Computed values

CaMnFeP2 (I-4m2)
functional: PET-OMat-S (machine-learned potential)
G$_{VRH}$: 78.17 GPa
modulus of elasticity (Hill average): 178.5 GPa
elastic stiffness coefficient c$_{11}$: 236.0 GPa
elastic stiffness coefficient c$_{12}$: 57.73 GPa
elastic stiffness coefficient c$_{13}$: 34.90 GPa
elastic stiffness coefficient c$_{33}$: 96.56 GPa

CdI2-type HfSe$_2$
functional: PBE+D3(BJ)
G$_{VRH}$: 27.18 GPa
modulus of elasticity (Hill average): 65.43 GPa
elastic stiffness coefficient c$_{11}$: 120.3 GPa
elastic stiffness coefficient c$_{12}$: 23.58 GPa
elastic stiffness coefficient c$_{13}$: 8.94 GPa

AlNb$_6$SiC$_4$ (P-6m2)
functional: MACE-MPA-0 (machine-learned potential)
G$_{VRH}$: 106.9 GPa
modulus of elasticity (Hill average): 276.1 GPa
elastic stiffness coefficient c$_{11}$: 356.9 GPa
elastic stiffness coefficient c$_{12}$: 149.6 GPa
elastic stiffness coefficient c$_{13}$: 165.8 GPa
elastic stiffness coefficient c$_{33}$: 306.2 GPa

B$_{2}$CGeZn (Pmn2$_{1}$, #31)
functional: PET-OMat-S (machine-learned potential)
G$_{VRH}$: 52.50 GPa
modulus of elasticity (Hill average): 133.3 GPa

cuprite-type Au$_2$O
functional: PET-MAD-S 1.6 (machine-learned potential)
G$_{VRH}$: 0.47 GPa
modulus of elasticity (Hill average): 1.41 GPa
elastic stiffness coefficient c$_{11}$: 107.0 GPa
elastic stiffness coefficient c$_{12}$: 106.5 GPa
elastic stiffness coefficient c$_{44}$: 0.75 GPa
Poisson's ratio (Voigt–Reuss–Hill average): 0.498

Ba2ZrTaO6 (P4/mmm)
functional: SevenNet-0 (machine-learned potential)
G$_{VRH}$: 76.02 GPa
modulus of elasticity (Hill average): 196.1 GPa
elastic stiffness coefficient c$_{11}$: 288.8 GPa
elastic stiffness coefficient c$_{12}$: 89.44 GPa
elastic stiffness coefficient c$_{13}$: 89.28 GPa
elastic stiffness coefficient c$_{33}$: 283.5 GPa

CuPt-ordered InGaAs2 (R3m)
functional: PET-MAD-S 1.6+D3(BJ) (machine-learned potential)
G$_{VRH}$: 31.42 GPa
modulus of elasticity (Hill average): 80.29 GPa
ΔE (vs. Amm2 phase): 12.66 meV/atom
Poisson's ratio (Voigt–Reuss–Hill average): 0.278
H$_V$ (empirical estimate): 4.744 GPa
polycrystalline longitudinal sound velocity: 4.309 km/s

Co (Fm-3m)
functional: EAM (force field)
G$_{VRH}$: 59.59 GPa
modulus of elasticity (Hill average): 160.6 GPa
elastic stiffness coefficient c$_{11}$: 212.2 GPa
elastic stiffness coefficient c$_{12}$: 156.4 GPa
elastic stiffness coefficient c$_{44}$: 98.43 GPa
Poisson's ratio (Voigt–Reuss–Hill average): 0.347
measured: Young's modulus 199.7 GPa (β (fcc), 298 K), C11 225 GPa (298 K), C12 160 GPa (298 K), C44 92 GPa (298 K), Poisson's ratio 0.337 (β (fcc), 298 K); Co (P63/mmc): shear modulus 76.532 GPa

ordered Sc$_{0.75}$Al$_{0.25}$N (P-6m2)
functional: DFT-PBEsol
G$_{VRH}$: 75.42 GPa
modulus of elasticity (Hill average): 198.0 GPa
Poisson's ratio (Voigt–Reuss–Hill average): 0.313
polycrystalline longitudinal sound velocity: 8.706 km/s
aggregate shear-wave velocity V$_S$: 4.545 km/s

FeCo6 (Cmcm)
functional: MEAM (force field)
G$_{VRH}$: 46.68 GPa
modulus of elasticity (Hill average): 129.3 GPa
Poisson's ratio (Voigt–Reuss–Hill average): 0.385
polycrystalline longitudinal sound velocity: 5.488 km/s
aggregate shear-wave velocity V$_S$: 2.376 km/s
Debye characteristic temperature from elastic data: 351.5 K

PbSrO$_3$ (Pm-3m)
functional: DFT-PBEsol
G$_{VRH}$: 64.09 GPa
modulus of elasticity (Hill average): 164.0 GPa
elastic stiffness coefficient c$_{11}$: 249.8 GPa
elastic stiffness coefficient c$_{12}$: 61.14 GPa
elastic stiffness coefficient c$_{44}$: 49.25 GPa
Poisson's ratio (Voigt–Reuss–Hill average): 0.280

Ga$_2$InSb$_3$ (Imm2), at 1 GPa
functional: PET-MAD-S 1.6 (machine-learned potential)
G$_{VRH}$: 25.87 GPa
modulus of elasticity (Hill average): 66.20 GPa
Poisson's ratio (Voigt–Reuss–Hill average): 0.279
polycrystalline longitudinal sound velocity: 3.858 km/s
aggregate shear-wave velocity V$_S$: 2.135 km/s
Debye characteristic temperature from elastic data: 227.4 K

Ni$_3$Fe$_5$ (Cmmm)
functional: EAM (force field)
remark: doubtful: it relaxed to a cell whose proportions differ from the given one's by over 8%
G$_{VRH}$: 53.92 GPa
modulus of elasticity (Hill average): 144.6 GPa
Poisson's ratio (Voigt–Reuss–Hill average): 0.341
polycrystalline longitudinal sound velocity: 5.233 km/s
aggregate shear-wave velocity V$_S$: 2.573 km/s
Debye characteristic temperature from elastic data: 380.0 K

Pd6Ge2Si (P-6)
functional: PET-OMat-S (machine-learned potential)
G$_{VRH}$: 42.05 GPa
modulus of elasticity (Hill average): 115.3 GPa
elastic stiffness coefficient c$_{11}$: 211.0 GPa
elastic stiffness coefficient c$_{12}$: 138.4 GPa
elastic stiffness coefficient c$_{13}$: 132.2 GPa
elastic stiffness coefficient c$_{33}$: 152.1 GPa

cubic CaTiO3 (Pm-3m)
functional: BLYP
G$_{VRH}$: 102.1 GPa
modulus of elasticity (Hill average): 255.5 GPa
elastic stiffness coefficient c$_{11}$: 314.8 GPa
elastic stiffness coefficient c$_{12}$: 99.60 GPa
elastic stiffness coefficient c$_{44}$: 98.57 GPa
measured: CaTiO3 (perovskite, Pnma): shear modulus 104 GPa

Hf4NbN5 (Immm)
functional: PET-OMat-S (machine-learned potential)
G$_{VRH}$: 124.4 GPa
modulus of elasticity (Hill average): 321.9 GPa
Poisson's ratio (Voigt–Reuss–Hill average): 0.294
polycrystalline longitudinal sound velocity: 5.812 km/s
aggregate shear-wave velocity V$_S$: 3.138 km/s
Debye characteristic temperature from elastic data: 461.6 K

wurtzite MgO, on the lattice of ZnO
functional: PET-MAD-S 1.6 (machine-learned potential)
G$_{VRH}$: 51.84 GPa
modulus of elasticity (Hill average): 136.5 GPa
elastic stiffness coefficient c$_{11}$: 203.7 GPa
elastic stiffness coefficient c$_{12}$: 101.3 GPa
elastic stiffness coefficient c$_{13}$: 83.16 GPa
elastic stiffness coefficient c$_{33}$: 179.6 GPa
measured: unstrained MgO (periclase, Fm-3m): shear modulus 130 GPa (298 K); unstrained MgO (rock-salt, Fm-3m): Young's modulus 300 GPa

alpha-GeSe (Pnma)
functional: r2SCAN+rVV10
G$_{VRH}$: 19.49 GPa
modulus of elasticity (Hill average): 47.54 GPa
Poisson's ratio (Voigt–Reuss–Hill average): 0.220

ordered MgS$_{0.8}$Se$_{0.2}$ (R3m)
functional: MACE-MPA-0 (machine-learned potential)
G$_{VRH}$: 18.53 GPa
modulus of elasticity (Hill average): 49.91 GPa
elastic stiffness coefficient c$_{11}$: 85.24 GPa
elastic stiffness coefficient c$_{12}$: 41.75 GPa
elastic stiffness coefficient c$_{13}$: 36.23 GPa
elastic stiffness coefficient c$_{33}$: 90.66 GPa

Sn6SSe3Te2 (P3m1)
functional: DFT-PBEsol
G$_{VRH}$: 31.28 GPa
modulus of elasticity (Hill average): 78.48 GPa
Poisson's ratio (Voigt–Reuss–Hill average): 0.255
polycrystalline longitudinal sound velocity: 3.894 km/s
aggregate shear-wave velocity V$_S$: 2.234 km/s
Debye characteristic temperature from elastic data: 245.4 K

cubic NbN, on the lattice of ZrN
functional: PET-OMat-S (machine-learned potential)
G$_{VRH}$: 71.75 GPa
modulus of elasticity (Hill average): 191.4 GPa
elastic stiffness coefficient c$_{11}$: 357.0 GPa
elastic stiffness coefficient c$_{12}$: 109.8 GPa
elastic stiffness coefficient c$_{44}$: 49.03 GPa
Poisson's ratio (Voigt–Reuss–Hill average): 0.334
measured: unstrained NbN (Fm-3m): shear modulus 165 GPa (Voigt average of elastic constants measured by neutron scattering), C11 608 GPa (295 K, neutron scattering), C12 134 GPa (295 K, neutron scattering), C44 117 GPa (295 K, neutron scattering), Poisson's ratio 0.26 (sound velocity); unstrained NbN (cubic, Fm-3m): Young's modulus 360 GPa (298 K)

cubic PbRbI$_3$ (Pm-3m)
functional: DFT-PBE
G$_{VRH}$: 6.17 GPa
modulus of elasticity (Hill average): 16.26 GPa
elastic stiffness coefficient c$_{11}$: 35.59 GPa
elastic stiffness coefficient c$_{12}$: 4.51 GPa
elastic stiffness coefficient c$_{44}$: 2.95 GPa

KSbO$_2$ (R-3m)
functional: MACE-MPA-0 (machine-learned potential)
G$_{VRH}$: 32.35 GPa
modulus of elasticity (Hill average): 84.33 GPa
elastic stiffness coefficient c$_{11}$: 138.5 GPa
elastic stiffness coefficient c$_{12}$: 67.87 GPa
elastic stiffness coefficient c$_{13}$: 38.68 GPa
elastic stiffness coefficient c$_{33}$: 96.94 GPa

Cs$_3$P (Fm-3m), at 2 GPa
functional: DFT (LDA)
G$_{VRH}$: 8.38 GPa
modulus of elasticity (Hill average): 23.01 GPa
elastic stiffness coefficient c$_{11}$: 31.40 GPa
elastic stiffness coefficient c$_{12}$: 29.28 GPa
elastic stiffness coefficient c$_{44}$: 23.12 GPa

MoTi$_3$N$_2$ (C222)
functional: PET-OMat-S (machine-learned potential)
G$_{VRH}$: 83.70 GPa
modulus of elasticity (Hill average): 218.2 GPa
max. Γ phonon freq. (computed cell): 623.2 cm⁻¹
relative energy E$_{rel}$ (reference: Imm2 ordering): -0.623 meV/atom

MoHfCSi (R3m)
functional: PET-MAD-S 1.6 (machine-learned potential)
G$_{VRH}$: 91.58 GPa
modulus of elasticity (Hill average): 237.3 GPa
elastic stiffness coefficient c$_{11}$: 301.1 GPa
elastic stiffness coefficient c$_{12}$: 117.3 GPa
elastic stiffness coefficient c$_{13}$: 145.0 GPa
elastic stiffness coefficient c$_{33}$: 333.1 GPa

VWTiC$_2$ (R3m)
functional: PET-OMat-S (machine-learned potential)
G$_{VRH}$: 130.6 GPa
modulus of elasticity (Hill average): 331.3 GPa
elastic stiffness coefficient c$_{11}$: 437.3 GPa
elastic stiffness coefficient c$_{12}$: 113.9 GPa
elastic stiffness coefficient c$_{13}$: 158.5 GPa
elastic stiffness coefficient c$_{33}$: 415.0 GPa

ordered Ga$_{0.5}$Al$_{0.5}$P (P3m1)
functional: GFN1-xTB (tight binding)
G$_{VRH}$: 36.51 GPa
modulus of elasticity (Hill average): 92.99 GPa
elastic stiffness coefficient c$_{11}$: 121.9 GPa
elastic stiffness coefficient c$_{12}$: 48.12 GPa
elastic stiffness coefficient c$_{13}$: 32.53 GPa
elastic stiffness coefficient c$_{33}$: 145.8 GPa

In$_3$P$_2$As (Imm2)
functional: DFT-PBEsol
G$_{VRH}$: 30.32 GPa
modulus of elasticity (Hill average): 78.33 GPa
Poisson's ratio (Voigt–Reuss–Hill average): 0.292
H$_V$ (empirical estimate): 4.578 GPa
polycrystalline longitudinal sound velocity: 4.513 km/s

ZnTe
functional: DFT-PBE
G$_{VRH}$: 22.53 GPa
modulus of elasticity (Hill average): 57.85 GPa
elastic stiffness coefficient c$_{11}$: 64.30 GPa
elastic stiffness coefficient c$_{12}$: 34.68 GPa
elastic stiffness coefficient c$_{44}$: 29.85 GPa
measured: shear modulus 23.5 GPa, Young's modulus 60 GPa (polycrystal, 298 K), C11 71.3 GPa (cubic), C12 40.78 GPa (cubic, single crystal, 298 K, constant E), C44 31.2 GPa (cubic)

β-GaSe
functional: rev-vdW-DF2
G$_{VRH}$: 17.97 GPa
modulus of elasticity (Hill average): 44.74 GPa
elastic stiffness coefficient c$_{11}$: 90.11 GPa
elastic stiffness coefficient c$_{12}$: 23.06 GPa
elastic stiffness coefficient c$_{13}$: 9.15 GPa

Ag$_3$LiCl$_4$ (P-43m)
functional: DFT-PBE
G$_{VRH}$: 4.38 GPa
modulus of elasticity (Hill average): 12.49 GPa
elastic stiffness coefficient c$_{11}$: 30.92 GPa
elastic stiffness coefficient c$_{12}$: 25.93 GPa
elastic stiffness coefficient c$_{44}$: 6.39 GPa